Calculated properties

We ran PBE+D3(BJ) on GeSiCSn [Cm] and found that its density of states within about 0.2 eV of the Fermi level is 0.081 states/eV per atom.
We ran GGA-PBE on cubic BaSnO3 and found that its volume is 14.5 Å³ per atom. In experiments on it, the volume is 13.87 Å³/atom (diffraction).
We ran PBE0@PBE on Pb2O3 [Cmcm] and found that its theoretical smallest direct gap is 2.539 eV.
When BaSr2Sn3O6 [C2] (-1.2% biaxial strain in the (001) plane) is calculated with r2SCAN meta-GGA, the longest distance from O to its first shell of neighbours is 2.540 Å and the strain normal to the (001) plane is 0.674 %.
When NbRu2Co3 [P3m1] is calculated with GGA-PBEsol, the formation energy is 0.19 eV per atom.
We ran GGA-PBE on MgCdSTe [R3m] (+0.5% (11-20) biaxial strain) and found that its strain normal to the (11-20) plane is -0.416 %.
When Ta2WC3 [P-3m1] is calculated with GGA-PBEsol, the formation energy is -0.39 eV per atom.
When ZrGa2-type TiAl2 (uniaxial [001] strain of +2.25%, laterally clamped) is calculated with MEAM (force field), the lowest optical phonon at the zone centre (negative if imaginary) is 184.2 cm⁻¹.
We ran GFN1-xTB (tight binding) on CuAu-ordered AlGaAs2 [P-4m2] and found that its volume is 22.8 Å³ per atom.
When inverse spinel MgGa2O4 [Imma] is calculated with PBE+D3(BJ) (remark: doubtful), the hole mass (harmonic mean over directions) is 0.890 m_e.
When W2MoO9 [P-3m1] (-0.75% (0001) biaxial strain) is calculated with HSE06@PBE, the theoretical band gap is 1.94 eV.
When TaNb4N5 [Amm2] ((001) in-plane biaxial strain of +2.25%, no out-of-plane cell relaxation) is calculated with GGA-PBEsol, the theoretical band gap is 0.00 eV.